Calculated properties

[HSE06] AlBN2 [R3m], +3% biaxial strain in the (0001) plane: computed band gap = 4.52 eV
[PBEsol] Cu2Si [No. 225], with the lattice vectors of Cu2Ge: computed band gap = 0.00 eV
[QSGW] Ga3P2As [No. 156]: computed band gap = 2.14 eV
[B3PW91] Na4BaP2 [R-3m]: computed band gap = 1.88 eV
[PBEsol+DMFT] FeIr7 [Fm-3m], at 5 GPa (remark: not the ground state): computed band gap = 0.00 eV
[r²SCAN+rVV10] Sr2HgI4 [No. 166], with the lattice vectors of Ca2HgI4: computed band gap = 3.23 eV
[vdW-DF2] AgSe2O5 [No. 15]: computed band gap = 0.00 eV
[LDA] MgZn5Te6 [No. 156]: computed band gap = 1.49 eV
[r2SCAN] BeZn4STe4 [No. 82]: computed band gap = 2.27 eV
[HISS] YLiS2 [P2/m]: computed band gap = 3.72 eV
[HSE06] ZnTa2O6 [No. 5]: computed band gap = 5.68 eV; vs observed: ZnTa2O6 (Pbcn): band gap 4.36 eV
[WC] MgSnTe2 [No. 166]: computed band gap = 0.00 eV
[r2SCAN] ZnSiN2 [No. 122]: computed band gap = 3.79 eV
[HSE06] MgCd2Hg2Se5 [No. 44], with the lattice vectors of MgCd2Hg2S5: computed band gap = 1.29 eV
[HISS] HfNbCN [No. 51]: computed band gap = 0.00 eV
[r²SCAN+rVV10+SOC] Mg2Ni4AsP3 [No. 38], applied [100]–[001] shear of +5.4%: computed band gap = 0.00 eV
[HSE06] Pb4GeSe2Te3 [No. 160], with the lattice vectors of Pb4SnSe2Te3: computed band gap = 0.94 eV
[PBE0-1/3] Ba2HoSbO6 [Fm-3m], -3% biaxial strain in the (001) plane (remark: not the ground state): computed band gap = 7.49 eV
[rSCAN] TiAgGa2 [No. 123]: computed band gap = 0.00 eV
[HSE06] Rb2LiAlCl6 [No. 225]: computed band gap = 5.48 eV
[r²SCAN+SOC] RhIr2Al4 [No. 166], with the lattice vectors of RhCo2Al4: computed band gap = 0.00 eV
[mBJ] GaAl2N3 [No. 164], pressurized to 4 GPa: computed band gap = 4.41 eV; vs observed: GaAl2N3 (alloy, P63mc): band gap 4.87 eV (film, optical transmittance and reflectance)
[B3PW91] Hg2Mg4SeTe5 [No. 156]: computed band gap = 1.05 eV
[PBEsol] NbTiSi [No. 139]: computed band gap = 0.00 eV